Relaxed structures from a DFT study of interstitial W in BaTiO3 (R3m)

They can include metastable forms and reference structures, such as a clean host or a free molecule. Learned potentials proposed many of the starting structures, and made any amorphous part.

A periodic cell (Ba12O36Ti12W, charge +4), relaxed in r2SCAN with forces of up to 0.30 eV/Å left:
61
Lattice="-5.6797 6.5584 -4.6628 2.8399 8.198 4.6628 5.6797 6.5584 -4.6628" pbc="T T T"
O -2.883 9.824 -6.864
Ba 0.083 9.829 -6.874
O 2.89 9.753 -6.881
O -1.453 12.298 -6.832
O 1.376 12.328 -6.8
O -0.047 14.717 -6.808
O 1.383 17.245 -6.795
Ti -2.873 8.158 -5.755
Ti 2.79 8.231 -5.788
Ti 0.116 13.174 -5.7
Ba 2.784 11.448 -4.664
Ba 0.019 6.543 -4.63
O -1.404 9.043 -4.57
O 1.397 9.048 -4.554
O -2.761 6.549 -4.543
O -4.242 9.017 -4.491
O 4.297 9.002 -4.543
Ba -2.9 11.475 -4.483
O -0.036 11.468 -4.516
O 1.367 13.962 -4.519
O 2.827 16.363 -4.518
Ba -5.382 6.667 -4.407
O -1.521 13.926 -4.423
O 2.896 6.734 -4.344
O 1.637 18.829 -4.321
Ti -0.047 9.826 -3.554
Ti 5.625 9.79 -3.506
Ti 2.71 14.866 -3.403
W 2.889 4.941 -3.15
Ba 5.329 12.964 -2.84
O -1.396 5.708 -2.269
O 1.368 5.688 -2.256
Ba -2.854 8.211 -2.255
O -0.017 8.175 -2.28
Ba -0.072 13.117 -2.25
Ba -0.036 3.219 -2.215
Ba 2.821 8.258 -2.196
O 1.378 10.647 -2.202
O 4.174 10.644 -2.212
O -1.485 10.692 -2.196
O 2.756 13.063 -2.247
O 4.241 15.523 -2.209
O 1.415 15.584 -2.244
O -1.396 15.603 -2.118
Ti -0.126 6.618 -1.274
Ti 2.699 11.448 -1.276
Ti -2.859 11.376 -1.142
Ti 6.531 13.589 -0.74
O -1.483 7.357 -0.08
O 4.783 12.574 -0.108
O -0.025 4.788 0.048
O 1.416 7.386 0.093
Ba -0.038 9.806 0.062
Ba 5.602 9.86 0.068
O 1.508 12.295 0.124
O 2.791 9.82 0.224
O -1.294 12.309 0.154
Ti 0.093 13.053 1.118
Ti 2.767 8.178 1.156
O 2.561 6.567 2.701
O 1.27 8.747 2.683

A periodic cell (Ba12O36Ti12W, charge +2, atomic moments summing to 1.8 μB), relaxed in r2SCAN with forces of up to 0.36 eV/Å left:
61
Lattice="-5.6797 6.5584 -4.6628 2.8399 8.198 4.6628 5.6797 6.5584 -4.6628" pbc="T T T"
O -2.867 9.815 -6.865
Ba 0.073 9.818 -6.876
O 2.886 9.766 -6.882
O -1.427 12.309 -6.802
O 1.413 12.311 -6.824
O -0.031 14.747 -6.837
O 1.387 17.228 -6.831
Ti -2.839 8.187 -5.774
Ti 2.801 8.227 -5.751
Ti 0.076 13.134 -5.7
Ba 2.783 11.451 -4.659
O 4.158 13.948 -4.719
Ba 0.011 6.542 -4.635
O -1.418 9.039 -4.574
O 4.28 9.004 -4.554
O 1.39 9.068 -4.555
O -2.768 6.529 -4.544
O -4.25 9.017 -4.502
Ba -2.897 11.476 -4.497
O -0.023 11.48 -4.519
O 1.362 13.972 -4.521
O 2.832 16.37 -4.54
Ba -5.372 6.671 -4.394
O 2.798 6.742 -4.357
O -1.509 13.925 -4.438
O 1.598 18.762 -4.35
Ti -0.046 9.825 -3.518
Ti 5.65 9.771 -3.476
Ti 2.732 14.835 -3.44
W 2.906 4.96 -3.203
Ba 5.316 12.933 -2.823
O -1.393 5.722 -2.263
Ba -2.847 8.202 -2.254
O -0.02 8.181 -2.271
Ba -0.019 3.233 -2.216
O 1.376 5.726 -2.229
Ba 2.825 8.252 -2.19
O 4.161 10.63 -2.211
O -1.476 10.686 -2.212
O 1.376 10.651 -2.188
Ba -0.064 13.125 -2.237
O 2.743 13.059 -2.25
O 4.235 15.538 -2.212
O 1.405 15.583 -2.245
O -1.439 15.575 -2.15
Ti -0.071 6.598 -1.258
Ti 2.708 11.451 -1.242
Ti -2.855 11.383 -1.122
Ti 6.572 13.622 -0.753
O 4.716 12.552 -0.097
O -0.027 4.79 0.027
O 1.405 7.392 0.101
Ba -0.033 9.803 0.087
Ba 5.618 9.863 0.069
O -1.309 12.295 0.141
O 1.505 12.293 0.134
O 2.795 9.823 0.219
Ti 2.803 8.19 1.197
Ti 0.069 13.067 1.16
O 2.59 6.56 2.671
O 1.288 8.773 2.673

A periodic cell (Ba12O36Ti12W, charge +6), relaxed in r2SCAN with forces of up to 0.14 eV/Å left:
61
Lattice="-5.6797 6.5584 -4.6628 2.8399 8.198 4.6628 5.6797 6.5584 -4.6628" pbc="T T T"
O 2.881 9.739 -6.888
Ba 0.065 9.844 -6.867
O -1.518 12.274 -6.769
O 1.347 12.329 -6.771
O -0.045 14.731 -6.802
O 1.391 17.313 -6.741
Ti 2.737 8.258 -5.783
Ti -2.891 8.081 -5.679
Ti 0.091 13.189 -5.688
Ba 2.753 11.447 -4.668
Ba 0.009 6.528 -4.634
O -1.401 9.044 -4.573
O 1.43 8.974 -4.568
O 4.298 9.003 -4.551
O -2.749 6.558 -4.547
O -4.214 9.044 -4.51
O -0.032 11.438 -4.495
O 1.354 13.981 -4.506
O 2.798 16.411 -4.489
O 3.135 6.617 -4.366
Ba -2.911 11.483 -4.421
Ba -5.363 6.692 -4.333
O 1.672 19.064 -4.313
Ti -0.082 9.829 -3.546
Ti 5.587 9.806 -3.518
Ti 2.656 14.862 -3.371
W 2.841 4.912 -3.113
Ba 5.232 12.946 -2.837
O 2.817 3.308 -2.274
O -1.4 5.691 -2.274
O 1.403 5.668 -2.317
O -0.01 8.139 -2.287
Ba -0.059 3.179 -2.198
Ba -2.879 8.21 -2.24
Ba 2.82 8.245 -2.218
O 1.359 10.622 -2.213
O 4.158 10.644 -2.228
O -1.483 10.657 -2.185
Ba -0.096 13.114 -2.247
O 2.721 13.07 -2.245
O 4.252 15.514 -2.199
O 1.407 15.607 -2.233
O -1.387 15.616 -2.113
Ti 2.659 11.412 -1.288
Ti -0.186 6.646 -1.245
Ti -2.818 11.318 -1.094
Ti 6.73 13.653 -0.946
O -1.509 7.366 -0.099
O 4.909 12.627 -0.125
O -0.018 4.789 0.034
O 1.405 7.37 0.092
Ba -0.043 9.778 0.074
Ba 5.583 9.857 0.056
O 1.492 12.279 0.126
O 4.165 7.373 0.221
O 2.787 9.831 0.187
O -1.297 12.307 0.156
Ti 2.767 8.186 1.112
Ti 0.102 13.009 1.133
O 1.295 8.728 2.65
O 2.6 6.596 2.681

A periodic cell (Ba12O36Ti12W, charge +3, atomic moments summing to 0.9 μB), relaxed in r2SCAN with forces of up to 0.28 eV/Å left:
61
Lattice="-5.6797 6.5584 -4.6628 2.8399 8.198 4.6628 5.6797 6.5584 -4.6628" pbc="T T T"
O -2.86 9.815 -6.853
Ba 0.074 9.824 -6.88
O 2.888 9.765 -6.877
O -1.44 12.303 -6.808
O 1.388 12.32 -6.802
O -0.038 14.727 -6.814
O 1.389 17.235 -6.821
Ti -2.863 8.176 -5.773
Ti 2.798 8.225 -5.771
Ti 0.1 13.161 -5.706
Ba 2.788 11.451 -4.661
O 4.181 13.936 -4.738
Ba 0.019 6.543 -4.632
O -1.406 9.042 -4.566
O 1.391 9.067 -4.554
O -2.76 6.538 -4.538
O -4.244 9.011 -4.497
O 4.291 9.002 -4.547
Ba -2.899 11.481 -4.498
O -0.03 11.474 -4.51
O 1.365 13.96 -4.521
O 2.829 16.359 -4.531
Ba -5.38 6.664 -4.393
O 2.821 6.746 -4.359
O -1.516 13.929 -4.427
O 1.599 18.758 -4.343
Ti -0.049 9.829 -3.542
Ti 5.634 9.78 -3.505
Ti 2.725 14.856 -3.42
W 2.9 4.951 -3.188
Ba 5.312 12.938 -2.831
O -1.392 5.715 -2.262
Ba -2.847 8.208 -2.256
O -0.017 8.185 -2.274
Ba -0.019 3.236 -2.223
O 1.375 5.725 -2.237
Ba 2.82 8.253 -2.194
O 1.38 10.647 -2.19
O 4.167 10.632 -2.214
O -1.48 10.689 -2.201
Ba -0.069 13.119 -2.245
O 2.748 13.057 -2.246
O 4.235 15.53 -2.217
O 1.413 15.576 -2.248
O -1.407 15.594 -2.13
Ti -0.101 6.613 -1.272
Ti 2.708 11.449 -1.258
Ti -2.868 11.38 -1.139
Ti 6.564 13.619 -0.741
O 4.72 12.549 -0.075
O -0.017 4.776 0.037
O 1.412 7.391 0.106
Ba -0.038 9.804 0.075
Ba 5.612 9.865 0.067
O 1.505 12.292 0.13
O 2.797 9.823 0.226
O -1.299 12.305 0.153
Ti 0.084 13.057 1.133
Ti 2.779 8.182 1.173
O 2.589 6.564 2.68
O 1.283 8.777 2.669

A periodic cell (Ba12O36Ti12W, charge +5, atomic moments summing to 0.9 μB), relaxed in r2SCAN with forces of up to 0.27 eV/Å left:
61
Lattice="-5.6797 6.5584 -4.6628 2.8399 8.198 4.6628 5.6797 6.5584 -4.6628" pbc="T T T"
O 2.888 9.748 -6.885
Ba 0.076 9.845 -6.869
O -1.491 12.279 -6.795
O 1.366 12.328 -6.786
O -0.049 14.721 -6.803
O 1.385 17.266 -6.769
Ti 2.765 8.251 -5.784
Ti -2.879 8.112 -5.721
Ti 0.101 13.175 -5.695
Ba 2.769 11.456 -4.668
Ba 0.021 6.532 -4.627
O -2.75 6.563 -4.55
O -1.402 9.043 -4.575
O 1.411 9.01 -4.559
O 4.299 9.015 -4.555
O -4.23 9.031 -4.5
O -0.028 11.45 -4.502
Ba -2.895 11.478 -4.456
O 1.355 13.973 -4.516
O 2.806 16.391 -4.503
Ba -5.376 6.668 -4.368
O 3.024 6.697 -4.344
O 1.673 18.952 -4.307
Ti -0.06 9.823 -3.553
Ti 5.613 9.791 -3.51
Ti 2.688 14.868 -3.391
W 2.868 4.923 -3.135
Ba 5.282 12.95 -2.838
O -1.393 5.697 -2.274
O 1.392 5.664 -2.289
O -0.011 8.153 -2.283
Ba -0.036 3.194 -2.221
O 2.798 3.295 -2.24
Ba -2.865 8.208 -2.248
Ba 2.827 8.244 -2.203
O 1.367 10.632 -2.208
O 4.164 10.644 -2.218
O -1.488 10.676 -2.188
Ba -0.09 13.113 -2.249
O 2.735 13.065 -2.247
O 4.236 15.519 -2.208
O 1.41 15.597 -2.241
O -1.393 15.607 -2.112
Ti -0.157 6.628 -1.259
Ti 2.677 11.432 -1.283
Ti -2.842 11.353 -1.123
Ti 6.619 13.627 -0.829
O -1.492 7.364 -0.095
O 4.86 12.611 -0.127
O -0.017 4.783 0.036
O 1.405 7.376 0.091
Ba -0.041 9.802 0.07
Ba 5.58 9.861 0.071
O 1.504 12.292 0.124
O 4.157 7.37 0.237
O 2.782 9.82 0.206
O -1.284 12.31 0.154
Ti 2.758 8.179 1.141
Ti 0.099 13.035 1.122
O 2.563 6.576 2.692
O 1.268 8.739 2.672

A periodic cell (Ba12O36Ti12W, charge +6), relaxed in r2SCAN with forces of up to 0.22 eV/Å left:
61
Lattice="-5.6797 6.5584 -4.6628 2.8399 8.198 4.6628 5.6797 6.5584 -4.6628" pbc="T T T"
O -1.343 12.371 -6.996
O 0.044 14.786 -6.968
O -2.717 9.882 -6.928
O 1.44 12.371 -6.932
O 2.766 9.774 -6.776
Ti 0.028 13.251 -6.018
W 2.943 8.174 -5.762
Ti -0.058 8.849 -5.482
O 0.005 10.714 -4.876
Ba -2.731 11.459 -4.682
O -2.808 6.526 -4.622
O -4.241 9.042 -4.644
O 4.177 8.995 -4.622
Ba 2.799 11.496 -4.626
O -1.334 13.89 -4.626
O 2.901 16.32 -4.586
Ba 0.078 16.433 -4.64
O 4.305 13.938 -4.511
O 1.466 13.961 -4.507
O 1.423 8.724 -4.398
O -1.385 8.708 -4.34
Ti -2.76 5.023 -3.565
Ti 5.826 9.973 -3.478
Ti 2.834 14.815 -3.55
Ti 2.773 4.908 -3.388
Ti 0.042 9.851 -3.057
Ba 2.9 18.417 -2.916
O -4.211 10.678 -2.373
Ba 0.014 3.286 -2.299
O 1.508 5.706 -2.301
Ba 2.885 8.181 -2.262
O -1.365 10.707 -2.3
O 4.297 10.661 -2.274
Ba 5.693 13.134 -2.3
O -2.767 13.156 -2.348
Ba 0.095 13.166 -2.285
O -1.304 15.608 -2.278
O -1.379 5.776 -2.206
Ba -2.835 8.214 -2.24
O 1.452 10.684 -2.234
O 2.88 13.066 -2.163
O 0.035 8.207 -2.094
O 1.626 15.866 -2.06
O 4.145 15.797 -2.032
Ti -2.832 11.669 -1.306
Ti 2.997 11.466 -1.196
Ti -0.099 16.401 -1.186
Ti -0.072 6.585 -1.055
O 7.161 12.327 -0.166
O -1.34 12.367 -0.096
Ba 0.057 0.068 -0.042
O 5.726 14.761 -0.008
O 0.016 4.896 0.057
O 1.504 7.354 0.082
O 2.895 9.786 0.079
Ba 0.039 9.889 0.138
O 4.34 12.243 0.098
O 1.391 12.278 0.185
Ba 2.879 14.426 0.183
Ti 2.941 8.137 0.979
O 1.333 9.059 2.435

A periodic cell (Ba12O36Ti12W, charge +5, atomic moments summing to 0.9 μB), relaxed in r2SCAN with forces of up to 0.20 eV/Å left:
61
Lattice="-5.6797 6.5584 -4.6628 2.8399 8.198 4.6628 5.6797 6.5584 -4.6628" pbc="T T T"
Ba -0.022 13.087 -9.216
O 1.36 12.248 -7.015
Ba -0.089 9.793 -6.945
O -2.9 9.788 -6.838
O 1.464 17.233 -6.812
Ti -2.985 8.195 -5.822
Ti -0.153 13.154 -5.652
Ba 2.358 11.207 -4.924
O -2.863 6.479 -4.589
Ba -0.034 6.525 -4.626
O 1.299 8.934 -4.576
O -0.146 11.442 -4.568
O 4.213 13.833 -4.565
O 1.366 13.884 -4.585
O -1.431 13.95 -4.581
O 2.831 16.324 -4.555
O 2.805 6.509 -4.451
O -4.316 8.973 -4.543
O -1.471 8.968 -4.535
O 4.247 9.016 -4.516
O 1.38 18.833 -4.398
Ti -3.03 4.97 -3.508
Ti 5.621 9.627 -3.457
Ti -0.17 9.722 -3.527
Ti 4.286 12.318 -3.489
Ti 2.666 14.822 -3.437
Ti 2.917 4.958 -3.308
O -1.434 5.689 -2.251
Ba -2.915 8.117 -2.253
Ba 2.758 8.174 -2.287
O 4.238 10.752 -2.289
O 2.886 13.021 -2.309
Ba -0.053 13.072 -2.267
O 1.414 15.516 -2.274
O 5.638 17.892 -2.263
Ba -0.076 3.248 -2.213
O 1.353 5.694 -2.211
O 4.187 5.736 -2.176
O -0.051 8.154 -2.238
O 5.614 8.198 -2.218
O -1.44 10.594 -2.208
O 1.492 10.676 -2.211
O -2.762 13.119 -2.234
O 4.261 15.481 -2.227
O -1.406 15.588 -2.231
Ba 6.075 13.252 -1.812
Ti -0.054 6.514 -1.318
Ti 5.575 16.352 -1.2
Ti -2.793 11.316 -1.142
W 2.744 11.407 -0.992
O 2.841 9.868 0.018
O 1.44 12.233 0.009
O 4.144 12.23 0.01
Ba 2.732 4.88 0.114
Ba -0.058 9.723 0.094
Ba 5.651 9.86 0.082
O -1.406 12.23 0.087
O -0.079 4.917 0.15
O 1.461 7.391 0.165
Ti 2.763 8.067 1.274
O 1.446 9.021 2.445

A periodic cell (Ba12O36Ti12W, charge +3, atomic moments summing to 0.9 μB), relaxed in r2SCAN with forces of up to 0.15 eV/Å left:
61
Lattice="-5.6797 6.5584 -4.6628 2.8399 8.198 4.6628 5.6797 6.5584 -4.6628" pbc="T T T"
Ba 0.002 13.089 -9.234
O 1.341 12.26 -7.014
O -0.039 14.706 -6.899
O 1.47 17.215 -6.836
Ti -0.122 13.166 -5.756
Ba 2.389 11.225 -5
O -2.875 6.527 -4.61
Ba -0.035 6.53 -4.598
O 1.301 8.947 -4.55
O -0.123 11.4 -4.562
O -1.417 13.921 -4.602
O 1.385 13.891 -4.588
O 2.844 16.329 -4.562
Ba -0.009 16.404 -4.605
O 2.796 6.518 -4.485
O -1.476 8.973 -4.544
O 4.233 9.018 -4.531
O 4.204 13.776 -4.46
O 1.38 18.84 -4.442
Ti -0.162 9.741 -3.541
Ti 5.618 9.683 -3.498
Ti 2.709 14.777 -3.466
Ti 2.9 4.914 -3.331
Ti 4.104 12.227 -3.244
Ba -2.907 8.12 -2.271
Ba 2.753 8.168 -2.293
Ba -0.049 13.074 -2.299
O 1.375 15.594 -2.272
O 5.618 17.906 -2.274
Ba 2.763 17.981 -2.307
Ba -0.064 3.249 -2.232
O 2.768 3.271 -2.222
O -1.446 5.704 -2.214
O 1.329 5.699 -2.181
O 4.181 5.724 -2.201
O -0.064 8.14 -2.186
O -1.416 10.586 -2.217
O 4.285 10.579 -2.222
O 1.507 10.685 -2.203
O -2.739 13.067 -2.205
O 2.731 13.166 -2.225
O 4.264 15.496 -2.218
O -1.405 15.581 -2.238
Ba 6.129 13.279 -1.918
Ti -0.085 6.503 -1.229
Ti -2.791 11.358 -1.184
Ti -0.077 16.324 -1.181
Ti 5.606 16.324 -1.19
W 2.776 11.438 -1.036
O 4.161 12.245 0
O 1.35 2.457 0.108
Ba 2.747 4.89 0.093
Ba -0.045 9.743 0.089
O 2.821 9.81 0.119
O -1.402 12.238 0.085
O 1.368 12.263 0.108
O -0.15 4.943 0.237
O 1.463 7.386 0.173
Ti -0.108 13.087 1.097
Ti 2.811 8.178 1.168
O 1.427 9.039 2.478

A periodic cell (Ba26O78Ti26W, charge +4), relaxed in r2SCAN with forces of up to 0.11 eV/Å left:
131
Lattice="-2.8399 11.4772 -4.6628 -8.5196 -1.6396 -9.3255 -5.6797 6.5584 9.3255" pbc="T T T"
O -9.895 4.091 -11.545
O -9.962 9.046 -11.513
Ti -11.217 9.943 -10.411
Ba -8.562 8.148 -9.376
O -8.507 3.283 -9.22
O -9.98 5.756 -9.194
O -11.377 8.174 -9.205
O -12.808 10.67 -9.215
O -9.972 10.676 -9.22
O -14.193 13.105 -9.201
Ti -8.511 1.694 -8.223
Ti -11.391 6.546 -8.233
Ti -8.539 11.581 -8.158
Ba -5.996 9.645 -7.55
Ba -8.538 4.909 -6.981
Ba -11.383 9.837 -6.96
O -8.52 -0.021 -6.854
O -9.968 2.501 -6.879
O -7.082 2.498 -6.873
O -11.393 4.9 -6.863
O -5.668 4.905 -6.911
O -7.147 7.348 -6.95
O -9.957 7.369 -6.891
O -8.556 9.767 -6.92
O -12.742 12.305 -6.887
O -9.938 12.287 -6.919
Ti -8.63 8.143 -5.952
Ti -11.364 3.293 -5.894
Ti -5.678 3.286 -5.908
Ti -11.384 13.131 -5.905
Ti -4.817 10.334 -5.424
O -6.563 9.315 -4.804
O -4.379 -0.788 -4.689
Ba -8.532 1.689 -4.639
O -9.907 4.158 -4.555
O -7.116 4.15 -4.56
Ba -11.4 6.538 -4.626
O -8.466 6.602 -4.567
Ba -5.672 6.563 -4.645
O -12.718 9.01 -4.55
O -9.872 9.016 -4.56
O -11.321 11.417 -4.565
Ba -14.175 11.457 -4.647
Ba -8.516 11.46 -4.645
O -12.734 13.92 -4.581
O -9.866 13.944 -4.571
O -15.508 13.95 -4.563
O -5.701 1.634 -4.542
O -4.224 4.127 -4.55
O -4.028 9.005 -4.359
O -5.596 11.672 -4.36
Ti -8.509 4.95 -3.589
Ti -2.831 4.914 -3.568
Ti -11.345 9.82 -3.576
Ti -14.134 14.718 -3.579
W -5.607 9.871 -3.176
Ba -11.352 3.291 -2.305
Ba -5.689 3.297 -2.319
Ba -14.179 8.18 -2.3
Ba -8.546 8.171 -2.283
O -5.708 8.193 -2.259
O -7.112 10.623 -2.251
Ba -11.354 13.087 -2.335
O -12.733 15.567 -2.28
O -4.268 0.783 -2.23
O -8.505 3.244 -2.236
O -2.807 3.208 -2.241
O -12.754 5.745 -2.169
O -9.941 5.761 -2.244
O -7.057 5.775 -2.225
O -4.26 5.751 -2.222
Ba -2.734 8.149 -2.249
O -11.333 8.165 -2.239
O -12.778 10.64 -2.241
O -9.872 10.668 -2.217
O -4.257 10.664 -2.211
O -14.163 13.072 -2.231
O -8.505 13.109 -2.237
Ba -5.667 13.218 -2.24
Ti -11.306 6.57 -1.252
Ti -2.886 1.722 -1.16
Ti -5.664 6.44 -1.153
Ti -14.164 11.424 -1.248
Ti -8.598 11.507 -1.15
Ba -8.508 4.917 -0.026
Ba -2.827 4.933 0.031
Ba -11.344 9.803 0.011
O -11.366 14.607 -0.021
Ba -8.537 14.748 0.021
O -4.257 2.489 0.081
O -1.366 2.523 0.096
O -11.286 4.891 0.121
O -5.661 4.925 0.072
O -12.775 7.444 0.136
O -9.892 7.403 0.08
O -7.108 7.403 0.108
O -4.255 7.402 0.089
O -8.5 9.822 0.106
Ba -5.68 9.839 0.147
O -12.745 12.247 0.094
O -9.923 12.269 0.082
O -7.064 12.313 0.095
Ba -13.879 5.088 0.194
Ti -5.7 3.236 1.133
Ti -8.491 8.199 1.081
Ti -11.412 13.024 1.104
Ti -5.673 13.131 1.089
O -7.093 4.109 2.368
O -8.507 6.529 2.385
Ba -11.313 6.597 2.355
Ba -5.675 6.559 2.371
Ba -8.517 11.461 2.353
O -7.128 13.994 2.416
O -4.234 4.128 2.454
O -9.969 9.037 2.451
O -7.082 9.026 2.462
O -4.312 9.016 2.477
O -5.695 11.444 2.46
O -9.931 13.962 2.468
O -8.79 16.415 2.665
Ti -8.512 4.921 3.295
Ti -5.702 9.854 3.454
Ti -8.495 14.661 3.469
O -7.104 5.725 4.738
Ba -8.531 8.199 4.674
O -7.105 10.661 4.785
O -8.486 13.088 4.757
O -4.339 5.712 4.868
O -5.748 8.13 4.88
Ti -5.729 6.52 5.799
O -7.241 7.123 7.333

A periodic cell (Ba26O78Ti26W, charge +2, atomic moments summing to 1.8 μB), relaxed in r2SCAN with forces of up to 0.11 eV/Å left:
131
Lattice="-2.8399 11.4772 -4.6628 -8.5196 -1.6396 -9.3255 -5.6797 6.5584 9.3255" pbc="T T T"
O -9.897 4.113 -11.564
O -9.954 9.048 -11.463
Ti -11.259 9.908 -10.379
Ba -8.55 8.149 -9.341
O -7.216 10.698 -9.292
O -8.53 3.293 -9.229
O -9.972 5.764 -9.218
O -11.388 8.187 -9.215
O -12.814 10.651 -9.229
O -9.983 10.684 -9.209
O -14.197 13.089 -9.222
Ti -8.513 1.718 -8.185
Ti -11.38 6.546 -8.217
Ti -8.53 11.549 -8.168
Ba -6.056 9.594 -7.362
Ba -8.527 4.922 -6.971
O -9.962 2.491 -6.889
O -7.091 2.515 -6.89
O -11.381 4.892 -6.88
O -5.665 4.913 -6.925
O -7.168 7.338 -6.907
O -9.963 7.372 -6.887
Ba -11.38 9.835 -6.945
O -8.584 9.786 -6.897
O -12.752 12.304 -6.894
O -9.951 12.313 -6.9
O -8.511 0.005 -6.833
Ti -11.364 3.287 -5.886
Ti -5.667 3.269 -5.874
Ti -8.626 8.14 -5.877
Ti -11.362 13.118 -5.899
Ti -4.381 10.6 -5.558
O -5.714 1.644 -4.57
Ba -8.528 1.676 -4.634
O -9.926 4.125 -4.556
O -7.123 4.137 -4.562
O -4.235 4.122 -4.572
Ba -11.392 6.538 -4.631
Ba -5.684 6.531 -4.645
O -8.525 6.557 -4.572
O -9.928 9.006 -4.56
Ba -14.183 11.448 -4.641
O -11.342 11.426 -4.562
Ba -8.547 11.468 -4.649
O -5.744 11.56 -4.561
O -12.748 13.909 -4.562
O -9.889 13.949 -4.575
O -4.201 8.937 -4.547
O -12.743 9.012 -4.547
O -6.985 9.08 -4.544
O -15.538 13.974 -4.534
Ti -8.517 4.92 -3.565
Ti -11.366 9.817 -3.555
Ti -2.843 4.891 -3.528
Ti -14.1 14.682 -3.545
W -5.685 9.825 -3.379
O -4.26 0.829 -2.265
O -2.825 3.248 -2.26
Ba -11.367 3.287 -2.291
Ba -5.691 3.304 -2.312
O -4.239 5.742 -2.252
Ba -14.19 8.166 -2.285
Ba -8.51 8.181 -2.299
Ba -2.787 8.184 -2.29
O -4.302 10.643 -2.334
Ba -11.33 13.08 -2.313
O -8.499 13.138 -2.27
Ba -5.656 13.159 -2.283
O -8.525 3.254 -2.233
O -12.715 5.765 -2.17
O -9.921 5.765 -2.242
O -7.061 5.769 -2.245
O -11.318 8.185 -2.237
O -5.66 8.187 -2.239
O -12.778 10.642 -2.234
O -9.87 10.674 -2.232
O -7.091 10.668 -2.228
O -14.161 13.086 -2.236
O -12.729 15.565 -2.249
Ti -2.906 1.715 -1.153
Ti -5.661 6.489 -1.177
Ti -11.275 6.579 -1.247
Ti -14.177 11.434 -1.23
Ti -8.531 11.449 -1.172
Ba -8.484 4.913 -0.002
Ba -2.839 4.938 0.021
Ba -11.336 9.812 0.022
O -11.361 14.657 0.001
Ba -8.532 14.738 0.025
O -4.256 2.506 0.062
O -1.373 2.491 0.102
O -11.223 4.892 0.13
O -5.661 4.935 0.059
O -9.882 7.406 0.091
O -7.104 7.399 0.103
O -4.244 7.398 0.092
O -12.746 7.494 0.143
O -8.497 9.83 0.093
Ba -5.67 9.835 0.081
O -12.746 12.267 0.087
O -9.93 12.276 0.079
O -7.075 12.315 0.097
Ba -13.707 5.174 0.363
Ti -8.481 8.185 1.104
Ti -11.367 13.005 1.1
Ti -5.683 13.13 1.101
Ti -5.683 3.222 1.151
O -7.096 4.119 2.392
O -4.232 4.116 2.433
O -8.504 6.529 2.412
Ba -11.279 6.601 2.394
Ba -5.674 6.552 2.354
O -9.963 9.032 2.448
O -7.085 9.017 2.445
Ba -8.509 11.441 2.357
O -9.904 13.95 2.421
O -7.107 13.968 2.417
O -4.303 9.016 2.457
O -5.691 11.44 2.451
O -8.636 16.448 2.568
Ti -8.496 4.888 3.366
Ti -5.702 9.842 3.453
Ti -8.509 14.625 3.482
Ba -8.52 8.185 4.694
O -8.481 13.09 4.72
O -7.104 5.724 4.777
O -4.31 5.721 4.816
O -5.712 8.143 4.824
O -7.106 10.65 4.773
Ti -5.706 6.532 5.768
O -7.123 7.261 7.215
